When InAl2Y6Mg3 (Immm, orthorhombic) (+1.5% shear deformation between [010] and [001]) is calculated with HSE06, the calculated Eg is 0.00 eV. When Rb2ZrCl6 (R-3) is calculated with rVV10 (remark: without LO-TO splitting), the highest-frequency Γ mode without LO–TO splitting is 322 cm-1. We ran PBEsol on beta-wolfram (-2.4% (110) biaxial strain) and found that its DOS near EF (about ±0.2 eV) is 0.328 states/eV per atom, its strain energy is 31.32 meV/atom and its average in-plane stress (tensile positive) is -13.41 GPa. When ScLu3La4O12 (P-1, triclinic) is calculated with HSE06, the average distance between Sc and its 6 nearest neighbours is 2.134 Å. When Ni2Pt7 (P-31m, trigonal) (pressure: 5 GPa) is calculated with LDA, the DOS near EF (about ±0.2 eV) is 1.681 states/eV per atom and the largest on-site spin moment is 0.810 μ_B. When Ga2Zn3Se6 (R3, rhombohedral) is calculated with PBEsol (remark: doubtful), the static relative permittivity is 10.7. We ran HSE06 on iridium disulphide (P42/mnm, tetragonal) and found that its calculated Eg is 0.00 eV. In the lab, IrS2 (Pnma) shows an optical gap of 0.9 eV (298 K). When Zn2ScSbSO5 (P1, triclinic) is calculated with r²SCAN, the static relative permittivity is 17.9. We ran HSE06 on HgTe (P42/mnm) and found that its average volume per atom is 37.4 Å³/atom. In the lab, HgTe (F-43m) shows a volume of 34.01 Å³/atom (diffraction). When Y2Pt3Zn (R-3m) is calculated with MACE-MPA-0 (machine-learned potential), the formation energy per atom is -1.01 eV per atom. When B3P2Sb (Imm2) is calculated with PBEsol (remark: doubtful), the orientationally averaged electronic relative permittivity εr,∞ is 10.49 and the direction-averaged n(0) is 3.239. We ran PBEsol on BeBa2As2 (Cmc21, orthorhombic) and found that its calculated Eg is 0.00 eV. When lithium indium disulfide (P-4m2, tetragonal) is calculated with PET-MAD-S 1.6+D3(BJ) (machine-learned potential), the polycrystalline shear modulus in the Voigt-Reuss-Hill approximation is 18.44 GPa, the Young's modulus E in the Hill approximation is 48.66 GPa, the c11 is 89.47 GPa, the c12 is 18.98 GPa, the c13 is 34.97 GPa and the c33 is 52.88 GPa. When Au5YBa2S6 (C2/m, monoclinic) is calculated with PBEsol, the electron effective mass m* is 0.41 m_e. We ran HSE06 on In4SSe (C2/m, monoclinic) (+2% (001) biaxial strain) and found that its DOS near EF (about ±0.2 eV) is 0.247 states/eV per atom, its strain energy is 2.024 meV/atom and its average in-plane stress (tensile positive) is 0.583 GPa. We ran r²SCAN on Zn2Mg3Se5 (I-4m2, tetragonal) and found that its ρ_calc is 4.002 g/cm^3, its ⟨dNN⟩ is 2.510 Å, its unit-cell parameter a is 4.117 Å, its cell parameter along the c axis is 29.30 Å and its Se-site bond length averaged over the 4 nearest neighbours is 2.527 Å. When Zr3HfO8 (P1, triclinic) is calculated with HSE06 (remark: doubtful: it includes the strain energy of another functional's geometry), the ΔE_mix vs. P21/c HfO2 and P21/c ZrO2 is 0.640 meV/atom. When HfPd2Mn (I4/mmm) is calculated with PBEsol (remark: doubtful: differences from other cells or methods may come from unequal k-meshes, smearings or other settings), the polycrystalline shear modulus in the Voigt-Reuss-Hill approximation is 69.68 GPa, the Young's modulus E in the Hill approximation is 183.5 GPa, the c11 is 212.5 GPa, the c12 is 133.2 GPa, the c13 is 136.9 GPa and the c33 is 280.1 GPa. When tetragonal platinous sulfide (uniaxial strain ε = +2% along [100]) is calculated with r²SCAN, the cell parameter along the c axis is 6.067 Å, the ρ_calc is 9.985 g/cm^3, the ⟨dNN⟩ is 2.324 Å, the shortest Pt nearest-neighbour distance is 2.321 Å, the longest center-to-vertex distance in the Pt coordination polyhedron is 2.333 Å and the average transverse strain is -0.407 %. In the lab, unstrained PtS (P42/mmc) shows a density of 10.04 g/cm³ (298 K). In the lab, unstrained PtS (cooperite, P42/mmc) shows a = 3.47, c = 6.12 Å. We ran r2SCAN+SOC on SnCu2BeSe2S2 (C2, monoclinic) and found that its harmonic mean of the directional hole effective masses is 0.342 m_e and its ΔE_mix vs. I-4 BeCu2SnSe4 and I-4 BeCu2SnS4 is 7.718 meV/atom. We ran BLYP on ω-elemental tantalum and found that its frequency of the lowest Γ-point optical mode (negative values denote imaginary frequencies) is -100.2 cm-1. When Pt2SnS4Se2 (P3m1, trigonal) is calculated with r2SCAN+D3(BJ) (remark: without LO-TO splitting), the highest-frequency Γ mode without LO–TO splitting is 345 cm-1. We ran HSE06 on NiV2Si2 (Immm, orthorhombic) and found that its formation energy per atom is -0.57 eV per atom. When Sn2Mo (I4/mcm, tetragonal) is calculated with HSE06, the incompressibility is 135 GPa. We ran LDA on Ag4BaAs2 (R-3m, rhombohedral) and found that its average volume per atom is 20.5 Å³/atom. We ran PET-MAD-S 1.6 (machine-learned potential) on LuK3BrCl5 (P1, triclinic) and found that its formation energy per atom is -2.39 eV per atom. When MoCoAl2 (P4/mmm) is calculated with PBEsol (remark: not the ground state; doubtful), the c13 is 150.2 GPa, the c33 is 243.3 GPa, the c44 is 126.9 GPa, the ν_VRH is 0.314, the polycrystalline longitudinal elastic wave velocity vl is 6.661 km s⁻¹ and the S-wave velocity of the polycrystalline material is 3.469 km s⁻¹. We ran r2SCAN+rVV10+SOC on Hf2CuAg (Cmm2) (remark: doubtful: it includes the strain energy of another functional's geometry) and found that its ΔE_mix vs. P4/nmm HfCu and P4/nmm HfAg is 17.78 meV/atom. When Pt4Ti4Ge3Si (Pmm2, orthorhombic) is calculated with WC, the calculated Eg is 0.87 eV. We ran AM05+U on Pd2TiO6 (P-31m, trigonal) (at the lattice parameters of ZrPd2O6) and found that its calculated Eg is 0.72 eV. We ran HISS on Al3PdSr (I4mm, tetragonal) (+2.25% shear deformation between [001] and [110]) (remark: without LO-TO splitting) and found that its highest-frequency Γ mode without LO–TO splitting is 292 cm-1. When body-centered cubic gold is calculated with AM05, the DOS near EF (about ±0.4 eV) is 0.275 states/eV per atom.